## cubic zirconium sulfide ZrS<sub>2</sub>(001) surface in Fd-3m, 7.7 Å thick layer
DFT (LDA) results
remark: doubtful: it includes the strain energy of another functional's geometry
surface energy γ: 0.7 J/m²

## TaSn2PtSe8 in Pm, sheet, 2 layers
DFT (LDA) results
vacuum work function: 5.5 eV

## MgIr8, (110) film, about 12 Å thick ({100} on the underlying cubic axes), with Co for the outermost Ir
DFT-PBEsol results
average DOS within approximately ±0.2 eV of the Fermi level: 1.384 states/eV per atom
near-E<sub>F</sub> spin polarization: -31.51 %
largest atomic spin magnetic moment: 1.792 Bohr magnetons

## LiAgC2 in P-6m2, (11-20) surface, 7.5 Å film
DFT-r2SCAN results
EA: 5.5 eV

## Y2IrSi2 in P4/mbm, (100) surface, 12.9 Å film
DFT-HSE06 results
remark: doubtful: it includes the strain energy of another functional's geometry
surface energy γ: 1.7 J/m²

## monoclinic yttrium manganese nickel oxide Y<sub>2</sub>MnNiO<sub>6</sub> in C2/m
GAM results
largest atomic spin magnetic moment: 3.151 Bohr magnetons
experiment: Y2MnNiO6 (P21/c): ordered moment 3.12 μB (for Mn, 10 K, neutron powder diffraction)

## tetragonal platinum palladium indium germanide PtPd<sub>4</sub>InGe in P4/mmm, Pd<sub>Ge</sub><sup>0</sup> defect, 28-atom supercell
DFT-r2SCAN results
average DOS within approximately ±0.4 eV of the Fermi level: 0.620 states/eV per atom

## tetragonal Mg-Rh-Al compound MgRh<sub>2</sub>Al(110) surface in P4/mmm, 8.5 Å thick layer
WC results
remark: doubtful: it includes the strain energy of another functional's geometry
surface energy γ: 2.2 J/m²

## Ti2Cr2C3N in R-3m, (11-20) surface, 7.3 Å film
HISS results
remark: doubtful: it includes the strain energy of another functional's geometry
surface energy γ: 2.8 J/m²

## 2H-WS<sub>2</sub>, Ag<sub>W</sub> defect, 1 out of 8
rVV10 results
remark: doubtful
total spin moment m<sub>s</sub> of the cell: 0.194 Bohr magnetons
largest atomic spin magnetic moment: 0.029 Bohr magnetons

## monoclinic Li2 Mn1 O6 Te1 in C2, Vac<sub>Li</sub><sup>0</sup> defect (6-fold site), 30-site supercell, all Δμ = 0 relative to the elemental phases
DFT-PBEsol results
defect formation enthalpy ΔH<sub>f</sub>: 3.7 eV

## monoclinic As1 Ge1 P1 Zn1 in Cc
DFT-HSE06 results
mean atomic volume: 21 Å³ per atom